Computed values

CuSr (Pm-3m)
functional: DFT (LDA)
density of electronic states g(E) within roughly 0.2 eV on either side of the Fermi level: 0.824 states/eV per atom
average Fermi velocity: 5.671 10⁵ m/s

Bi2LiNaTe4 (Cmmm)
functional: DFT (LDA)
remark: doubtful: it includes the strain energy of another functional's geometry
E − E(P2/m ordering): 93.08 meV per atom

CoLu (R-3m)
functional: DFT (LDA)
remark: doubtful: it includes the strain energy of another functional's geometry
formation enthalpy: 0.2 eV/atom

C4H6N4O3Se2 (P-1), under an applied pressure of 2 GPa
functional: HSE06+D3
cell volume per atom: 10 Å^3/atom

CoLa6Sn2 (P-62m), -0.75% equibiaxial strain in (0001)
functional: DFT-HSE06
density of electronic states g(E) within roughly 0.2 eV on either side of the Fermi level: 1.001 states/eV per atom
energy difference ΔE with respect to the unstrained lattice: 0.644 meV per atom
average of the two in-plane principal stresses (tension taken as positive): -0.503 GPa

CuV (P4/mmm)
functional: DFT-PBEsol
cell volume per atom: 12 Å^3/atom

NbO8Rb3 (I-42m)
functional: DFT-PBEsol
cell volume per atom: 17 Å^3/atom

H4NiRb2 (I4/mmm)
functional: DFT-HSE06
computed lowest direct band-gap energy E_dir: 3.019 eV

In5GaAs2Sb4 (Pm)
functional: DFT-HSE06
remark: doubtful: it includes the strain energy of another functional's geometry
formation enthalpy: 0.0 eV/atom

Cu3Ga2Pd3 (Pmmm)
functional: DFT-PBEsol
formation enthalpy: -0.4 eV/atom

Ga2Hf4S (C2/m)
functional: DFT-PBEsol
density of electronic states g(E) within roughly 0.2 eV on either side of the Fermi level: 0.590 states/eV per atom

B2 TiAu (Pm-3m)
functional: DFT (LDA)
remark: doubtful
cell volume per atom: 16 Å^3/atom
experiment: volume = 17.23 Å³/atom (diffraction)